Simulation summary

Task: estimate the vdW-DF-cx result for InCuO in P2/c, monoclinic (ε_[100] = +3%, uniaxial).
Answer: theoretical E_gap 0.00 eV

Q: What does GW (G0W0@PBE) give for ScNbO4 in P-4m2 (at 20 GPa)?
A: The theoretical E_gap is 2.95 eV.
In the lab, ScNbO4 (P2/c) shows an optical gap of 4.8 eV (from a fit with excitons, not a Tauc plot, at room temperature, by diffuse reflectance, on a powder).

Q: What does HSEsol give for Gd3CeO4 in Amm2 (at 10 GPa)?
A: The theoretical E_gap is 0.00 eV.

Q: What does DFT-LDA give for dwornikite (H2NiSO5) (+2% axial strain along [001] at fixed cross-section)?
A: The theoretical E_gap is 0.80 eV.

Q: What does AM05 give for AuCuCd2Pb2 in F222, orthorhombic?
A: The theoretical E_gap is 0.00 eV.

Q: What does HSE06@PBE give for TaNb2AsO10 in Pm (at 12 GPa)?
A: The theoretical E_gap is 2.07 eV.

Task: estimate the HSE06 hybrid DFT result for ordered Mg0.25Cd0.25Zn0.5O in P3m1, trigonal.
Answer: theoretical E_gap 2.02 eV

Q: What does GLLB-SC give for ordered Si0.5Ge0.5 in I2_12_12_1, orthorhombic?
A: The theoretical E_gap is 0.74 eV.
When Si0.5Ge0.5 (alloy, amorphous) is measured, the optical gap is 1.43 eV (film, hydrogenated a-Si,Ge:H, about 50 at.% Ge, magnetron sputtered, Tauc plot).